First-principles data

Task: estimate the HSE06 hybrid DFT result for thiourea (CH<sub>4</sub>N<sub>2</sub>S) (Pnma).
Answer: calculated E<sub>g</sub> 4.43 eV

Q: What does HSE06 hybrid DFT give for CuGePS (Pca2<sub>1</sub>)?
A: The calculated E<sub>g</sub> is 1.26 eV.

Task: estimate the r2SCAN+rVV10 result for Ba2Ca3Mg2 (I4/mmm).
Answer: calculated E<sub>g</sub> 0.00 eV

Task: estimate the HSE06+D3 result for Li<sub>2</sub>ZnGeTe<sub>4</sub> (I-4).
Answer: calculated E<sub>g</sub> 1.66 eV

Q: What does HSE06 hybrid DFT give for Li<sub>5</sub>GaGe<sub>2</sub>O<sub>8</sub> (Cc)?
A: The calculated E<sub>g</sub> is 5.39 eV.

Experimentally, Sr2ZnMoO6 (I4/m) has a band gap of 2.7 eV (powder, diffuse reflectance).
Q: What does r2SCAN+rVV10 give for Sr<sub>2</sub>ZnMoO<sub>6</sub> (P2<sub>1</sub>/c)?
A: The calculated E<sub>g</sub> is 2.49 eV.

Measurements on TlScS2 (P63/mmc) find a band gap of 1.51 eV (optical).
Task: estimate the HSE06 hybrid DFT result for TlScS<sub>2</sub> (P6<sub>3</sub>/mmc).
Answer: calculated E<sub>g</sub> 1.44 eV

Task: estimate the HSE06+D3 result for Cu<sub>3</sub>NbSe<sub>2</sub>S<sub>2</sub> (Cmm2).
Answer: calculated E<sub>g</sub> 2.30 eV

Task: estimate the HSE06 hybrid DFT result for calcium hexafluorosilicate (R3̄, #148).
Answer: calculated E<sub>g</sub> 10.16 eV

Q: What does r2SCAN meta-GGA give for Mg<sub>3</sub>Hf<sub>2</sub>In<sub>3</sub> (P4/mmm)?
A: The calculated E<sub>g</sub> is 0.00 eV.

Q: What does r2SCAN+rVV10 give for DyMoB<sub>4</sub> (Pbam) (remark: 4f levels left out)?
A: The calculated E<sub>g</sub> is 0.28 eV.

Task: estimate the r2SCANh result for AgCu<sub>15</sub>Mo<sub>8</sub>O<sub>32</sub> (C2).
Answer: calculated E<sub>g</sub> 2.21 eV

In experiments on HfS2 (P-3m1), the band gap is 1.96 eV (indirect).
Task: estimate the HSE06+D3 result for 1T-HfS<sub>2</sub>.
Answer: calculated E<sub>g</sub> 1.59 eV

Q: What does HSE06 hybrid DFT give for Ga<sub>4</sub>GeSb<sub>2</sub>Se (I-42m)?
A: The calculated E<sub>g</sub> is 0.66 eV.

Task: estimate the HSE06 hybrid DFT result for Ba<sub>3</sub>Sc<sub>2</sub>O<sub>5</sub>Se (P4/mmm).
Answer: calculated E<sub>g</sub> 3.44 eV

Q: What does r2SCAN meta-GGA give for Ho5Ir3 (P63/mcm) (remark: 4f levels left out)?
A: The calculated E<sub>g</sub> is 0.00 eV.

Task: estimate the an optimally tuned hybrid with spin-orbit coupling result for BiVO<sub>4</sub> (Pbcn).
Answer: calculated E<sub>g</sub> 3.68 eV

Experimentally, CuGaTe2 (phase not stated) has a band gap of 1.23 eV (298 K, direct).
Task: estimate the HSE06 hybrid DFT result for CuGaTe2 (P-4m2).
Answer: calculated E<sub>g</sub> 0.70 eV

Task: estimate the DFT-LDA result for Ca<sub>2</sub>AgAl (Cmcm).
Answer: calculated E<sub>g</sub> 0.00 eV

Task: estimate the HSE06 hybrid DFT result for BiCuSb14Te24 (Cm).
Answer: calculated E<sub>g</sub> 0.00 eV

Q: What does HSE06 hybrid DFT give for Sr7Pa4MoF44 (P1)?
A: The calculated E<sub>g</sub> is 3.50 eV.

Q: What does HSE06 hybrid DFT give for Na<sub>2</sub>AuAs (Cmcm)?
A: The calculated E<sub>g</sub> is 0.74 eV.

Q: What does r2SCAN meta-GGA give for Zr<sub>3</sub>Pd<sub>4</sub>Bi<sub>4</sub> (I-42m)?
A: The calculated E<sub>g</sub> is 0.46 eV.

Q: What does r2SCAN+rVV10 give for WMo3Se8 (P-6m2)?
A: The calculated E<sub>g</sub> is 0.98 eV.